Simulation summary

Compound; Symmetry; Case; measured; Method; Remark; Result
ordered Mg₀.₅Zn₀.₅Se; #156; +0.8% biaxial strain in the (0001) plane; -; GGA-PBE; -; calculated direct band gap 1.526 eV
ordered Ge₀.₅Si₂.₅N₄; #6; -1% biaxial strain in the (001) plane; -; PET-OMat-S (machine-learned potential); -; "strain-induced change in total energy 2.997 meV per atom; half-trace of the in-plane stress tensor (compression negative) -4.415 GPa"
bixbyite diindium trioxide; -; -3% biaxial strain in the (001) plane; unstrained In2O3 (cubic bixbyite, Ia-3): band gap = 2.7 eV (single crystal, photoemission); LDA; -; calculated direct band gap 1.001 eV
dyscrasite (Ag₃Sb); #25; -; -; r²SCAN; -; longest Ag bond length in the first coordination shell 3.206 Å
ordered CuS₀.₅Se₀.₅; #156; -2.25% biaxial strain in the (0001) plane, other dimensions held; -; GGA-PBEsol; -; "mean density of states in a window of roughly ±0.4 eV centred on EF 0.316 states/eV per atom; strain-induced change in total energy 11.90 meV per atom; half-trace of the in-plane stress tensor (compression negative) -4.749 GPa"
LiAg₃I₄; #12; -; -; MACE-MPA-0 (machine-learned potential); without LO-TO splitting; highest Γ-point phonon frequency 159 cm-1
CuCoSeTe; R3m; -; -; PET-OMat-S (machine-learned potential); -; ΔEf 0.00 eV/atom
NiVO₃; #63; -; -; r²SCAN; -; net magnetic moment μ 0.60 μB per atom
manganese selenophosphate (MnPSe₃); #148; at 8 GPa; -; rev-vdW-DF2; -; net magnetic moment μ 0.00 μB per atom
GeCrTe₃; -; two-dimensional (2D) nanosheet, +2.4% biaxial strain in its plane; -; GGA-PBE; -; valence band maximum below the vacuum level 5.23 eV
hafnium germanate (HfGeO₄); #115; -; -; GW (G0W0 from PBE); -; calculated bandgap energy 2.12 eV
NiAl; P-6m2; -; -; GGA-PBEsol; without LO-TO splitting; highest Γ-point phonon frequency 373 cm-1
boron nitride (BN); #216; +2% biaxial strain in the (001) plane; unstrained BN (F-43m): volume = 5.91 Å³/atom (diffraction); MACE-MPA-0 (machine-learned potential); -; cell volume per atom 6.2 A^3/atom
ordered Na₀.₇₅Li₀.₂₅S; #164; -; -; vdW-DF-cx; doubtful: it includes the strain energy of another functional's geometry; ΔEf -0.99 eV/atom
rock-salt hafnium(III) nitride; #225; -; shear modulus = 174 GPa (rock salt), Young's modulus = 498 GPa (rock salt, orientation average from single-crystal elastic constants), C11 = 679 GPa (rock salt), C12 = 119 GPa (rock salt); GGA-PBE; -; "mean density of states in a window of roughly ±0.2 eV centred on EF 0.299 states/eV per atom; mean carrier speed at the Fermi energy 11.05 10⁵ m/s; Hill-averaged shear modulus GH 155.6 GPa; Hill-averaged Young's modulus 390.8 GPa; C11 576.3 GPa; C12 111.0 GPa"
TaTiW₂; #10; -; -; GGA-PBEsol; -; calculated bandgap energy 0.00 eV
RbBSe3; P21/c; -; -; PBE0@PBE; -; calculated direct band gap 3.388 eV
Bi2FeAlO6; R-3; +1% biaxial strain in the (0001) plane; -; LDA+U; -; cell volume per atom 11.3 A^3/atom
LiMg; #187; -; -; CHGNet 0.3.0 (machine-learned potential); -; cell volume per atom 21.2 A^3/atom
Ag₂CuSn; #11; -; -; PET-OMAD-S (machine-learned potential); -; frequency of the lowest Γ-point optical mode (negative values denote imaginary frequencies) 67.59 cm-1
Sc₂Pt₈GaSb; #160; -; -; GGA-PBEsol; -; cell volume per atom 17.4 A^3/atom
Sn6SiO8; P63mc; -2.4% biaxial strain in the (0001) plane; unstrained Sn6SiO8 (P63mc): volume = 18.77 Å³/atom (diffraction); SevenNet-l3i5 (machine-learned potential); -; cell volume per atom 18.5 A^3/atom
Au₄C₃; #166; -; -; PBE+D3(BJ); -; "lattice parameter a 3.225 Å; unit cell dimension c 33.42 Å; volumetric mass density 13.63 g/cm3; mean nearest-neighbor separation 2.102 Å"
ordered AlP₀.₅As₀.₅; #115; -; -; GGA-PBE; -; K0 74 GPa
ordered Ba₀.₅Sr₀.₅ZrO₃; #38; -; -; r²SCAN; -; calculated bandgap energy 3.91 eV
KAgBr₂; #164; -; -; PET-MAD-S 1.6 (machine-learned potential); -; K0 26 GPa
Sc₃YB₂N₆; #8; -3% biaxial strain in the (100) plane, other dimensions held; -; GGA-PBEsol; -; "harmonic average of the effective mass of holes over crystal directions 1.443 m_0; strain-induced change in total energy 21.31 meV per atom; half-trace of the in-plane stress tensor (compression negative) -8.088 GPa"
VPtS₄; #10; -; -; LDA; doubtful: it includes the strain energy of another functional's geometry; ΔEf -0.66 eV/atom
hexagonal rhenium diboride; #194; +1% uniaxial strain along [1-100]; -; r²SCAN; -; "mean density of states in a window of roughly ±0.2 eV centred on EF 0.197 states/eV per atom; strain-induced change in total energy 1.761 meV per atom; longitudinal stress in uniaxial tension (+) or compression (−) 6.157 GPa"
TaAl; P-6m2; -; TaAl (phase not stated): formation enthalpy = -0.416 eV/atom (298 K); rSCAN; -; ΔEf -0.22 eV/atom
Ba₂SbNbO₆; #123; -; -; SCAN; doubtful: it includes the strain energy of another functional's geometry; ΔEf -2.67 eV/atom
InCoO₃; #194; -; -; GGA-PBE; -; net magnetic moment μ 0.34 μB per atom